[DFT (r2SCAN)] MgCd2Zn3O6 (P3m1) (remark: doubtful: it includes the strain energy of another functional's geometry): formation energy = -1.66 eV/atom
[DFT (PBEsol)] BiNbS2Se2, 2D sheet, +3% biaxial strain in its plane (remark: doubtful): electron affinity = 5.13 eV
[DFT (PBEsol)] Mg2CdZnO4 (C2/m) (remark: doubtful): hole mass (harmonic mean over directions) = 0.707 m_e
[DFT (PBEsol)] Ca5Zn2O7 (C2/m) (remark: doubtful): hole mass (harmonic mean over directions) = 1.571 m_e
[MACE-MPA-0 (machine-learned potential)] Ga2AlSb3 (I-4m2), -3% biaxial strain in the (001) plane: energy relative to the unstrained cell = 11.81 meV/atom, mean in-plane stress, positive in tension = -2.149 GPa
[MACE-MPA-0 (machine-learned potential)] LaZn5 (P6/mmm): formation energy = -0.31 eV/atom; vs experiment: formation enthalpy -188 kJ/mol (give or take 0.039, at 298 K, by solution calorimetry in tin)
[Stillinger-Weber (force field)] Zn4HgTe5 (Imm2) (remark: without LO-TO splitting): highest zone-center phonon frequency = 275 cm-1
[DFT-LDA] Ni6BSi2 (P-62m), -0.8% biaxial strain in the (10-10) plane: volume = 9.7 Å³/atom; vs experiment: unstrained Ni6BSi2 (P-62m): volume 10.38 Å³/atom (diffraction)
[RPBE] GaN (P63/mmc) (remark: doubtful: it includes the strain energy of another functional's geometry): energy relative to the wurtzite structure = 618.8 meV/atom
[PET-OMat-S (machine-learned potential)] In2PAs (R3m): volume = 28.0 Å³/atom
[DFT (r2SCAN)] Sn7Ge3Si6 (Pm), +1.5% biaxial strain in the (010) plane: lattice constant a = 7.445 Å, lattice constant b = 4.141 Å, lattice constant c = 14.15 Å, density = 4.633 g/cm³, mean distance to the nearest neighbour = 2.546 Å, shortest distance from Ge to its first shell of neighbours = 2.501 Å
[DFT (PBEsol)] HfZrTi2Si4 (Pm), +1.5% biaxial strain in the (010) plane: volume = 16.2 Å³/atom
[DFT (PBEsol)] MgCdSiGeO6 (R3): mean electron effective mass = 0.30 m_e
[DFT (PBEsol)] Nb2Se3S, sheet, +0.75% biaxial strain in its plane: mean distance to the nearest neighbour = 2.519 Å, height between the outermost atoms = 3.383 Å, shortest distance from Se to its first shell of neighbours = 2.588 Å, longest distance from Se to its first shell of neighbours = 2.612 Å
[DFT (PBE)] TiWO5 (I4mm) (remark: doubtful): hole mass (harmonic mean over directions) = 1.433 m_e
[DFT-LDA] CdAlInTe4 (I-4): hole mass (harmonic mean over directions) = 0.215 m_e
[WC] Hf2NbCN2 (Imm2) (remark: doubtful: it includes the strain energy of another functional's geometry): formation energy = -1.47 eV/atom
[DFT (PBEsol)] CsLiNb2O6 (R3m): mean electron effective mass = 1.43 m_e
[PW91] PdTaNbS6, 2D sheet, +6% uniaxial strain along a shortest lattice vector: calculated band gap = 0.00 eV
[SevenNet-0 (machine-learned potential)] HfWN2 (P3m1): volume = 10.8 Å³/atom
[DFT (r2SCAN)] GaB5P3As3 (P3m1): density of states within about 0.4 eV of the Fermi level = 0.132 states/eV per atom
[DFT (PBEsol)] Pd6Ge2Si (P-6), +0.5% biaxial strain in the (0001) plane: density of states within about 0.2 eV of the Fermi level = 0.210 states/eV per atom
[DFT (PBEsol)] bcc Sc: volume = 23.6 Å³/atom; vs experiment: Sc (P63/mmc): volume 24.81 Å³/atom (diffraction)
[PET-OMat-S (machine-learned potential)] RbGeBr3 (Pm-3m), on the lattice of RbSnBr3: shear modulus (Hill average) = 7.66 GPa, Young's modulus (Hill average) = 18.35 GPa, elastic constant C11 = 21.65 GPa, elastic constant C12 = 4.33 GPa, elastic constant C44 = 7.06 GPa, Poisson's ratio (Hill average) = 0.197
[PET-OMat-S (machine-learned potential)] NiCl2, 2D sheet, +1.2% biaxial strain in its plane: lowest optical phonon at the zone centre (negative if imaginary) = 155.4 cm⁻¹
[DFT (PBE)] AsFe2SbO6 (R3m) (remark: not the ground state): volume = 14.0 Å³/atom
[AM05] Sc5InN6 (Cmmm), +1% biaxial strain in the (100) plane: calculated band gap = 0.29 eV
[DFT (r2SCAN)] SrAuMnAs2 (I-4m2): density of states within about 0.2 eV of the Fermi level = 0.255 states/eV per atom, spin polarisation near the Fermi level = 59.43 %, largest spin moment on one atom = 4.086 μB
[DFT (PBE)] RuCoPtSi6 (Fmm2): density of states within about 0.4 eV of the Fermi level = 0.380 states/eV per atom
[revPBE+D3(BJ)] sphalerite-type CdSe: volume = 28.3 Å³/atom; vs experiment: CdSe (P63mc): volume 28.05 Å³/atom (diffraction)
[GLLB-SC] Ga2PAs (Cm): mean electron effective mass = 0.17 m_e
[r2SCAN+D3(BJ)-ATM] ScAlO3 (R3c): formation energy = -3.58 eV/atom